Simulation summary

Formula  Symmetry  Case  Method  Remark  Calculated bandgap [eV]  experiment
Cd7SSe2Te4  Cm  +1.6% biaxial strain in the (001) plane  HSE06@PBE  -  1.1  -
orthorhombic Ti2N2S  Cmc21  at 2 GPa  PBEsol  -  1.4  -
tetragonal Au2WS4  P-42m  -3% uniaxial strain along [110]  PBE0@PBE  -  1.9  -
orthorhombic SnO2  Pccn  -  HSE06@PBE  -  2.2  SnO2 (rutile, P42/mnm): band gap = 3.5 eV
cubic BaTiO3  -  -0.8% biaxial strain in the (001) plane  PBE  -  1.7  unstrained BaTiO3 (Pm-3m): band gap = 3.41 eV (thermal gap from high-temperature equilibrium conductivity (above 600 C), conductivity minimum vs PO2)
rhombohedral InSbSe2Te  R3m  on the lattice of BiSbSe2Te  PBE+D3(BJ)  -  0.5  -
monoclinic ordered Sn0.5Si0.5O2  P21  -  PBE0@PBE  doubtful: the step to a band edge, which was taken from another method's bands, may not hold here  5.0  -
As2S3  -  free-standing 2D crystal  PBEsol  -  0.9  -
rhombohedral InGa3B4O12  R32  -  PBE  -  2.3  -
orthorhombic ordered Hf2.5Zr2.5Pt3  Amm2  +1.5% biaxial strain in the (001) plane, other dimensions held  PBEsol  -  0.0  -
2H-AlN  -  -  PBEsol+D3(BJ)  -  4.2  band gap = 6.2 eV (wurtzite, 300 K, direct)
trigonal HfSi3C4  P3m1  at 3 GPa  mBJ  -  1.5  -
PdPtAsI  -  free-standing 2D crystal, -1% biaxial strain in its plane  PBE  -  0.0  -
Ti3C2Ge  P63/mmc  +1.6% biaxial strain in the (0001) plane  LDA  -  0.0  unstrained Ti3C2Ge (MAX phase, P63/mmc): band gap = 0 eV (a metal, no gap)
Sc2BiAlO6  R3  +6.75% shear strain between [11-20] and [0001]  PBEsol  -  2.5  -
Ge2SeTe  -  sheet  HSE06@PBE  -  1.0  -
cubic perovskite KNbO3  -  -1.5% biaxial strain in the (110) plane  WC  -  1.5  -
trigonal Cu2InGaO4  P-3m1  -  B3PW91  -  1.8  -
monoclinic InGaS3  Cm  on the lattice of InGaSe3  HSE06@PBE  -  0.9  unstrained InGaS3 (P61): band gap = 2.73 eV (imaging spectroscopic ellipsometry)
rhombohedral CrTaN2  R-3m  -  LDA  -  0.0  -
orthorhombic CsKPdBr4  Pmmm  -  HSE06@PBE  -  2.7  -
orthorhombic ordered Cd0.75Zn0.25S  Cmmm  -  PBE  -  0.2  -
Ru2PtAgAl  I4mm  +3% uniaxial strain along [110]  PBEsol  -  0.0  -
ZrSnS4  -  free-standing 2D crystal  HSE06@PBE  -  1.1  -
monoclinic InAl2As3  Cm  on the lattice of InAl2P3  HSE06@PBE  -  2.2  -
trigonal Cd3S2Se  P3m1  -  PBE0  -  2.2  -
monoclinic TiSiO4  P2  +3% uniaxial strain along [001]  PBE  -  4.0  -
LiNbO2  P63/mmc  +1% biaxial strain in the (0001) plane, other dimensions held  HSE06@PBE  -  2.3  -
trigonal TaSnS3Se  P3m1  on the lattice of VSnS3Se  PBE  -  0.0  -
Ge2SiN4  Cc  -0.75% biaxial strain in the (001) plane  PBEsol  -  2.7  -
monoclinic Cd3Zn3S5Se  Cm  -0.5% biaxial strain in the (001) plane  optB88-vdW  -  1.5  -
monoclinic InS  C2/m  -  WC  -  0.6  InS (orthorhombic, Pnnm): band gap = 2.11 eV (single crystal, 10 K, optical absorption)